DFT results

According to PBE, tetragonal perovskite barium titanium oxide (remark: without LO-TO splitting) has a highest phonon wavenumber at q = 0 (without LO–TO splitting) of 573 cm-1. As measured, it has a highest zone-centre phonon of 520 cm⁻¹ (tetragonal perovskite, powder, 300 K, Raman spectroscopy).
According to PBEsol, RbMg2AsSe (I-4m2) ((001) in-plane biaxial strain of -1.5%, no out-of-plane cell relaxation) (remark: without LO-TO splitting) has a highest phonon wavenumber at q = 0 (without LO–TO splitting) of 326 cm-1.
At the GFN1-xTB (tight binding) level, SiSn (P63mc) (ε_[1-100] = -1%, uniaxial) (remark: without LO-TO splitting) shows a highest phonon wavenumber at q = 0 (without LO–TO splitting) of 363 cm-1.
At the LDA level, CuAu-ordered InGaSb2 (P-4m2) (-1% biaxial strain in the (001) plane) (remark: without LO-TO splitting) shows a highest phonon wavenumber at q = 0 (without LO–TO splitting) of 210 cm-1.
At the PBEsol level, Hf2N (P42/mnm) (+3.6% biaxial strain in the (001) plane) (remark: without LO-TO splitting) shows a highest phonon wavenumber at q = 0 (without LO–TO splitting) of 553 cm-1.
At the PBEsol level, CaF2-type cobalt disilicide (-0.75% isotropic strain within the (001) plane) (remark: without LO-TO splitting) shows a highest phonon wavenumber at q = 0 (without LO–TO splitting) of 351 cm-1.
According to MACE-MPA-0 (machine-learned potential), HfSi5N8 (R-3m) (remark: without LO-TO splitting) has a highest phonon wavenumber at q = 0 (without LO–TO splitting) of 930 cm-1.
According to LDA, TiAl2 (Fm-3m) (remark: without LO-TO splitting) has a highest phonon wavenumber at q = 0 (without LO–TO splitting) of 327 cm-1.
According to LDA, rutile stannic oxide (-1.6% isotropic strain within the (001) plane) (remark: without LO-TO splitting) has a highest phonon wavenumber at q = 0 (without LO–TO splitting) of 777 cm-1. Experimentally, unstrained SnO2 (P42/mnm) has a highest zone-centre phonon of 781 cm⁻¹ (Raman).
According to PBE, LiAgF2 (R-3m) (ε_[1-100] = -1%, uniaxial) (remark: without LO-TO splitting) has a highest phonon wavenumber at q = 0 (without LO–TO splitting) of 459 cm-1.
According to BLYP, Hg2TeS (P-4m2) (remark: without LO-TO splitting) has a highest phonon wavenumber at q = 0 (without LO–TO splitting) of 177 cm-1.
According to PBE, SnSiO4 (Cmmm) (+0.8% biaxial strain in the (100) plane) (remark: without LO-TO splitting) has a highest phonon wavenumber at q = 0 (without LO–TO splitting) of 788 cm-1.
According to Stillinger-Weber (force field), HgZnSe2 (P3m1) (remark: without LO-TO splitting) has a highest phonon wavenumber at q = 0 (without LO–TO splitting) of 317 cm-1.
According to PBE, α-tin (Fd-3m) (ε_[001] = -0.8%, uniaxial) (remark: without LO-TO splitting) has a highest phonon wavenumber at q = 0 (without LO–TO splitting) of 174 cm-1. In experiments on Sn (alpha (diamond cubic), Fd-3m), the highest zone-centre phonon is 196.7 cm⁻¹ (film, 300 K, Raman mapping).
At the SevenNet-0 (machine-learned potential) level, Ca3ZrOsO7 (I4mm) (remark: without LO-TO splitting) shows a highest phonon wavenumber at q = 0 (without LO–TO splitting) of 707 cm-1.
At the PET-OMAD-S (machine-learned potential) level, GaBAsSb (R3m) (remark: without LO-TO splitting) shows a highest phonon wavenumber at q = 0 (without LO–TO splitting) of 598 cm-1.